Calculated properties

When PtNi3GeSi3 in Pm, no. 6 ((001) in-plane biaxial strain of +0.5%) is calculated with PET-OMat-S (machine-learned potential), the V/N is 13.4 Å³/atom.
We ran PBEsol on CoFe in Pm-3m, no. 221 (under uniaxial strain of +2% in the [111] direction) and found that its V/N is 11.1 Å³/atom. Measurements on unstrained CoFe (Pm-3m) find a volume of 11.66 Å³/atom (diffraction).
We ran PET-OMat-S (machine-learned potential) on Co3Pd in R-3m and found that its V/N is 12.2 Å³/atom.
We ran PET-OMAD-S+D3(BJ) (machine-learned potential) on Ga2AlAs3 in P3m1, no. 156 ((0001) in-plane biaxial strain of +0.8%) and found that its V/N is 22.4 Å³/atom.